Computed values

Formula & Symmetry & System & experiment & Functional & Lowest optical phonon at the zone centre (negative if imaginary) [cm⁻¹] & Lattice thermal conductivity across the c axis at 300 K [W/(m K)] \\
\hline
1T-SnSe2 & P-3m1 & +4.5% uniaxial strain along [11-20] & unstrained SnSe2 (P-3m1): thermal conductivity 6.9 W/(m K) (single crystal, in the basal plane, 300 K, laser flash) & r²SCAN+D3(BJ) & 121.0 & 7.426 \\